tetragonal TaTiCo6 in #123 was studied in PET-OMat-S (machine-learned potential), where its bulk modulus equals 209 GPa. Within DFT-r2SCAN, orthorhombic ZrTaNbN3 in #44 (biaxially strained by +1.2% in the (001) plane) is found to have a cell volume per atom of 11 Å³/atom. triclinic Li3Te4TaO12 in #1 (biaxially strained by -1.5% in the (001) plane) was studied in GLLB-SC, where its computed minimum direct band gap equals 4.947 eV. Within SevenNet-l3i5 (machine-learned potential), hexagonal Y2LuScO6 in #187 is found to have a formation energy per atom of -3.5 eV/atom. PdNiGe2 in Pmn21 (+2.4% uniaxial strain along [010]) was studied in DFT-PBEsol, where its cell volume per atom equals 15 Å³/atom. Measurements on MnS (F-43m) find a volume of 21.95 Å³/atom (diffraction). Within DFT (LDA), hexagonal manganous sulfide (MnS) in #194 (remark: not the ground state; doubtful: it relaxed to a cell whose proportions differ from the given one's by over 8%) is found to have a cell volume per atom of 12 Å³/atom. In the lab, Ag (Fm-3m) shows a bulk modulus of 103.6 GPa (fcc, 298 K). cubic metallic silver (Ag) in #225 was studied in RPBE, where its bulk modulus equals 73 GPa. Within MS2, PbSi5C5Sn in Pm is found to have a DOS within ~0.4 eV of EF of 0.177 states/eV per atom. Within DFT-PBEsol, orthorhombic TaSnS4 in #65 is found to have a formation energy per atom of -0.6 eV/atom. In the lab, unstrained W0.5Mo0.5Se2 (alloy, P63/mmc) shows a smallest direct gap of 1.6 eV (80 K, reflectance). hexagonal ordered W0.5Mo0.5Se2 in #187 (biaxially strained by +1% in the (0001) plane) was studied in HSE06@PBE, where its computed minimum direct band gap equals 1.856 eV. MnPbO4 in Cmmm was studied in DFT-HSE06, where its highest spin magnetic moment among all atomic sites equals 3.107 μB. In experiments on CsPbI3 (Pnma), the formation enthalpy is -538.9 kJ/mol (solution calorimetry in DMSO). Within PET-MAD-S 1.6 (machine-learned potential), CsPbI3 in P4/mbm is found to have a formation energy per atom of -1.3 eV/atom. hexagonal ordered YIn0.5Ga0.5O3 in #187 was studied in HSE06@PBE, where its computed minimum direct band gap equals 4.203 eV. monoclinic copper(I) chromite (CuCrO2) in #12 (+2.4% strain along [001], no Poisson relaxation) was studied in PET-OMat-S (machine-learned potential) (remark: doubtful), where its strain-induced change in total energy equals 7.494 meV atom⁻¹ and its uniaxial tensile stress (negative in compression) equals 8.644 GPa. Within DFT-PBE, hexagonal Y2CrMnO6 in #187 (biaxially strained by -2.4% in the (10-10) plane) is found to have a cell volume per atom of 12 Å³/atom. monoclinic ordered Ta0.5Nb0.5Bi in #5 was studied in DFT-PBE, where its cell volume per atom equals 23 Å³/atom. trigonal lithium hexafluorostannate (Li2SnF6) in #162 was studied in LDA (VWN), where its electron effective mass m* equals 0.79 m0. Au3As in Pm-3m was studied in PBE+D3, where its DOS within ~0.2 eV of EF equals 0.347 states/eV per atom. Within DFT-PBEsol, HfTaNb4N6 in Pm (-1.2% uniaxial strain along [010]) (remark: doubtful: it relaxed to a cell whose proportions differ from the given one's by over 8%) is found to have a cell volume per atom of 11 Å³/atom. antiperovskite Sc3AlC (in the Sc3GaC lattice) was studied in DFT-PBE, where its minimum optical phonon frequency ω_min at the Γ point (imaginary modes negative) equals 185.8 cm^-1. pilsenite (Bi4Te3) in #166 was studied in r2SCAN+rVV10, where its formation energy per atom equals -0.2 eV/atom. trigonal Sn2SbAuTe5 in #156 was studied in DFT-PBEsol, where its DOS within ~0.2 eV of EF equals 0.613 states/eV per atom. When MgZn2O3 (alloy, P63mc) is measured, the band gap is 3.99 eV (film, optical transmission). Within DFT-r2SCAN, hexagonal MgZn2O3 in #186 is found to have a computed minimum direct band gap of 1.823 eV. Within MACE-MPA-0 (machine-learned potential), trigonal CoAuTl3 in #156 is found to have a cell volume per atom of 23 Å³/atom. rhombohedral ordered Cd3As1.5Sb0.5 in #166 was studied in DFT-PBE (remark: doubtful: it includes the strain energy of another functional's geometry), where its formation energy per atom equals 0.1 eV/atom. Sr3V2O8 in R-3m (+2.4% uniaxial strain along [0001]) was studied in DFT-PBEsol, where its strain-induced change in total energy equals 3.653 meV atom⁻¹ and its uniaxial tensile stress (negative in compression) equals 3.593 GPa. trigonal ordered Mg0.25Cd0.25Zn0.5O in #156 was studied in PBE+D3, where its computed electronic band gap equals 0.5 eV. Experimentally, Be (P63/mmc) has a volume of 8.11 Å³/atom (diffraction). Be in P63/mmc was studied in DFT-PBE, where its cell volume per atom equals 8 Å³/atom. Within MACE-MPA-0 (machine-learned potential), monoclinic ordered Hf0.5Ti0.5VSi2 in #6 (shear strain of +4.5% between the [100] and [010] directions) is found to have a strain-induced change in total energy of 8.729 meV atom⁻¹ and a shear stress component of 4.291 GPa. monoclinic FeCo2NiB2 in #8 was studied in LAK (remark: doubtful), where its cell volume per atom equals 9 Å³/atom. Within PET-OMat-S (machine-learned potential), hexagonal TaRuCN in #174 is found to have an elastic stiffness constant C11 of 227.2 GPa, an elastic stiffness constant C12 of 269.2 GPa, an elastic stiffness constant C13 of 224.0 GPa, an elastic stiffness constant C33 of 438.3 GPa and an elastic stiffness constant C44 of 34.47 GPa. double perovskite Cs2AgInF6 in #225 (under uniaxial strain of +3% in the [001] direction) was studied in HSE06@PBE, where its computed electronic band gap equals 3.9 eV.